{"formula": "ZrZnBi", "sg": "P4/nmm", "case": "no spin", "xc": "r2SCAN+rVV10", "cell volume per atom [A^3/atom]": 23}
{"formula": "CuBS2", "sg": "R3m, No. 160", "xc": "r²SCAN", "calculated density [g/cm³]": 4.32, "decomposition energy ΔEd (compound minus competing phases) [meV atom⁻¹]": 688, "cohesive energy of the solid [eV atom⁻¹]": 3.76, "Fermi-level density of states [per eV per atom]": 0.18}
{"formula": "rhombohedral bismuth telluride", "xc": "rev-vdW-DF2", "calculated min. direct gap [eV]": 0.28, "measured": "smallest direct gap 0.18 eV"}
{"formula": "Zr2Mn3Ge", "sg": "P63/mmc, No. 194", "case": "(21-30) facet", "xc": "r²SCAN", "workfunction [eV]": 3.8}
{"formula": "CuFeO2", "sg": "Pna21", "xc": "HSE06", "max. atomic moment [Bohr magnetons]": 3.73, "saturation magnetisation μ_0M_s [T]": 0.00, "E(lowest non-FM order) − E(FM) [meV per magnetic atom]": -219, "measured": "CuFeO2 (delafosite, R-3m): ordered moment 4.4 μB (for Fe); CuFeO2 (delafossite, rhombohedral, R-3m): saturation moment per atom 1.25 μB (powder, in a saturating field, 8 K, pulsed-field magnetization)"}
{"formula": "MoRu3", "sg": "P-6m2, No. 187", "xc": "r²SCAN", "calculated VBM–CBM gap [eV]": 0.0}
{"formula": "CrNbO5", "sg": "P4/n", "xc": "r2SCAN+U+rVV10", "max. atomic moment [Bohr magnetons]": 0.85, "saturation magnetisation μ_0M_s [T]": 0.13, "magnitude of the spin polarisation P at the Fermi energy [%]": 100, "E(lowest non-FM order) − E(FM) [meV per magnetic atom]": 11}
{"formula": "BaGeSi", "sg": "Pnma, No. 62", "xc": "r²SCAN", "total magnetic moment per atom [Bohr magnetons per atom]": 0.0}
{"formula": "Sn2WO7", "sg": "P21/c, No. 14", "xc": "r2SCAN+rVV10", "calculated VBM–CBM gap [eV]": 3.1}
{"formula": "SrFe5OsO11", "sg": "P-3m1, No. 164", "xc": "r2SCAN+U", "max. atomic moment [Bohr magnetons]": 3.94, "saturation magnetisation μ_0M_s [T]": 0.41}
{"formula": "SeIBr", "sg": "Pna21, No. 33", "xc": "HSE06", "calculated min. direct gap [eV]": 1.84, "calculated Eg^SOC [eV]": 1.69}
{"formula": "CaAgO2", "sg": "C2/m, No. 12", "xc": "r²SCAN", "max. atomic moment [Bohr magnetons]": 0.41, "saturation magnetisation μ_0M_s [T]": 0.00, "E(lowest non-FM order) − E(FM) [meV per magnetic atom]": -13}
{"formula": "Ti2GeN", "sg": "P63/mmc", "case": "(10-10) surface", "xc": "r²SCAN", "workfunction [eV]": 3.6}
{"formula": "Cu4WSe5", "sg": "P-421m, No. 113", "xc": "r2SCAN+rVV10", "cell volume per atom [A^3/atom]": 21}
{"formula": "Ti3AlP4", "sg": "R-3m, No. 166", "xc": "r2SCAN+rVV10", "calculated VBM–CBM gap [eV]": 0.0}
{"formula": "MoMn", "sg": "Fd-3m", "case": "(210) surface", "xc": "r²SCAN", "workfunction [eV]": 4.1}
{"formula": "NiTiTe4", "sg": "P2/m", "xc": "r2SCAN+rVV10", "calculated VBM–CBM gap [eV]": 0.0}
{"formula": "CuMnTeO5F", "sg": "Pna21, No. 33", "case": "transition: Néel", "xc": "HSE06 fit to orders", "mean-field T_N from exchange constants fitted to magnetic orderings in HSE06 [K]": 73, "paramagnetic Curie temperature θp by energy-mapping analysis with HSE06 [K]": -30, "width of the magnon spectrum from mapping HSE06 energies of magnetic orders onto a spin model [meV]": 34, "spin-wave velocity vsw from exchange constants fitted to magnetic orders in HSE06 [km/s]": 3.4}
{"formula": "Ag2CuSbO4", "sg": "P1, No. 1", "xc": "r2SCAN+rVV10", "cell volume per atom [A^3/atom]": 13}
{"formula": "BaMgSn2Se6", "sg": "P21/c", "xc": "r²SCAN", "ΔEf [eV atom⁻¹]": -1.0}
{"formula": "FeCoNi2Ge2", "sg": "P-3m1, No. 164", "xc": "r²SCAN", "max. atomic moment [Bohr magnetons]": 2.90, "saturation magnetisation μ_0M_s [T]": 0.00, "magnitude of the spin polarisation P at the Fermi energy [%]": 0.00, "E(lowest non-FM order) − E(FM) [meV per magnetic atom]": -27}
{"formula": "Ca3AlAs3", "sg": "Pnma, No. 62", "case": "light: lamp, lifetime: 1, gap: HSE06, bands: semilocal, shift: 0.4", "xc": "HSE06, with r2SCAN's spin-orbit correction and a shift set by hand", "remark": "with an input set by hand", "calculated cell absorber Eg [eV]": 1.68}
{"formula": "aragonite CaCO3", "sg": "Pnma", "xc": "HSE06", "calculated VBM–CBM gap [eV]": 6.8}
{"formula": "FeSnAs", "sg": "P-3m1", "xc": "r2SCAN+rVV10", "ΔEf [eV atom⁻¹]": -0.1}